Simulation summary

Compound  Space group  Case  Method  Remark  Result  observed
LiVS3  R3c  -  DFT-PBE  -  enthalpy of formation -0.8 eV per atom  -
rock-salt lanthanum monoarsenide  -  -  DFT-r2SCAN  -  bulk modulus 70 GPa  bulk modulus 92 GPa
stishovite (silicon(IV) oxide)  P4_2/mnm  -  BKS (force field)  doubtful  energy per atom referenced to the I-42d structure -134.7 meV atom⁻¹  -
Sr2PH  P3m1  -  DFT-PBE  -  atomic volume 30 Å³/atom  -
HfZrO4  P-4m2  -0.8% biaxial strain in the (001) plane  DFT-PBEsol  -  cell parameter a 3.541 Å; c lattice constant 5.172 Å; theoretical density 8.546 g/cm3; nearest-neighbor distance averaged over all atoms 2.059 Å; shortest center-to-vertex distance in the Zr coordination polyhedron 2.065 Å; maximum first-shell Zr–neighbour separation r_max 2.065 Å  -
TiWGe  P-62m  -0.5% biaxial strain in the (11-20) plane  optB88-vdW  -  average DOS within approximately ±0.2 eV of the Fermi level 0.863 states/eV per atom  -
Pb4SnTe5  I4/mmm  -  DFT-PBE  -  m_e* 0.14 m_0  -
Ti2NbCN2  I4mm  -  PET-OMat-S (machine-learned potential)  -  modulus of rigidity (Hill average) 161.0 GPa; E_Hill 400.6 GPa; stiffness matrix element C11 498.7 GPa; stiffness matrix element C12 191.9 GPa; stiffness matrix element C13 133.7 GPa; stiffness matrix element C33 442.3 GPa  -
TaSSe  P6_3mc  in the ReSSe lattice  PBE+D3(BJ)  -  nearest-neighbor distance averaged over all atoms 2.470 Å; ⟨d_NN⟩ (Ta site, 6-fold coordination) 2.494 Å  -
Li5AgO2S  P4/mmm  uniaxial strain ε = +1.5% along [100]  DFT-PBEsol  -  harmonic mean of the directional hole effective masses 1.116 m_0; energy relative to the unstrained structure 0.608 meV atom⁻¹; uniaxial stress σ (positive in tension) 1.280 GPa  -
lead zirconate titanate 50/50  Pmm2  space group Pmm2 prior to optimization  DFT-PBEsol  -  enthalpy of formation -2.5 eV per atom  -
ordered AlP0.5As0.5  P3m1  +2.4% shear, axes [1-100] and [0001]  DFT (LDA)  doubtful  m_e* 0.32 m_0  -
zirconium orthogermanate  P2/c  -  rigid-ion Morse (force field)  -  modulus of rigidity (Hill average) 59.55 GPa; E_Hill 162.9 GPa; polycrystalline Poisson's ratio ν (Hill average) 0.367; speed of sound (longitudinal, polycrystalline) 7.417 km/s; isotropic aggregate V_S 3.396 km/s; elastic Debye temperature θ_D 494.8 K  -
LiI  Fm-3m  at 1 GPa  GW (G₀W₀@PBE)  -  theoretical minimum vertical band gap 6.117 eV  LiI (Fm-3m) at ambient pressure: band gap 6.4 eV
ordered Sn0.5Si0.5O2  I-4  (110) biaxial strain, ε = +0.5%  PET-OMAD-S (machine-learned potential)  -  atomic volume 18 Å³/atom  -
disodium sulfate  Cmcm  -  DFT-PBE  -  harmonic mean of the directional hole effective masses 3.780 m_0  -
Ba2YCu5S6  C2/m  (100) biaxial strain, ε = -0.75%  DFT-PBE  -  m_e* 0.57 m_0  -
Co3IrSi4  R3  -  PET-OMat-S (machine-learned potential)  -  modulus of rigidity (Hill average) 96.26 GPa; E_Hill 252.1 GPa; stiffness matrix element C11 343.0 GPa; stiffness matrix element C12 156.9 GPa; stiffness matrix element C13 147.3 GPa; stiffness matrix element C33 396.4 GPa  -
CrP  P63/mmc  on the lattice of CrAs  DFT-PBEsol  -  net spin moment 1.1 μB/atom  -
14H-carborundum  P3m1  uniaxial strain ε = -1.6% along [11-20]  PET-MAD-S 1.6 (machine-learned potential)  -  energy relative to the unstrained structure 3.670 meV atom⁻¹; uniaxial stress σ (positive in tension) -7.118 GPa  -
ordered Cd0.5Zn0.5S  P3m1  P3m1 configuration, 38% heteroatomic pairs  SevenNet-0 (machine-learned potential)  -  atomic volume 23 Å³/atom  -
In2GeSnO7  Cm  -  DFT-PBE  -  atomic volume 15 Å³/atom  -
CdInS2Br  C2/m  -  PBE+D3(BJ)  -  theoretical VBM–CBM gap 1.4 eV  -
In2GaAlN4  I-42m  -  PET-OMAD-S (machine-learned potential)  -  configurational energy (I-4 ordering taken as zero) 29.65 meV atom⁻¹  -
zinc aluminate spinel  -  -  DFT-PBEsol  -  bulk modulus 202 GPa  bulk modulus 201.7 GPa (normal spinel, high-pressure powder X-ray diffraction)
Sr2HfZrO6  I4/m  -0.5% biaxial strain in the (001) plane  HSE06@PBE  -  theoretical VBM–CBM gap 5.7 eV  -
AgAlCl2Br2  Cm  -  PBE+D3(BJ)  -  theoretical density 4.115 g/cm3; nearest-neighbor distance averaged over all atoms 2.458 Å; cell parameter a 12.11 Å; b lattice parameter 3.631 Å; c lattice constant 6.910 Å; angle between the a and c axes of the conventional cell 103.8 °  -
NaNbWO6  R3  -  SevenNet-0 (machine-learned potential)  -  lowest Γ-point phonon frequency excluding acoustic modes (imaginary reported as negative) 38.71 cm-1  -
ordered Hf0.75Zr0.25Se2  C2/m  -  DFT (LDA)  -  ⟨d_NN⟩ (Se site, 3-fold coordination) 2.625 Å  -
K3LiO2  Pn-3m  at 4 GPa  DFT-HSE06  -  theoretical minimum vertical band gap 3.246 eV  -
Sc2LuAlO6  P-6m2  -  SCAN  -  enthalpy of formation -3.6 eV per atom  -
Pt2NiCuAl5  P3m1  -1.5% uniaxial strain along [0001]  PET-MAD-S 1.6 (machine-learned potential)  -  energy relative to the unstrained structure 1.187 meV atom⁻¹; uniaxial stress σ (positive in tension) -1.525 GPa  -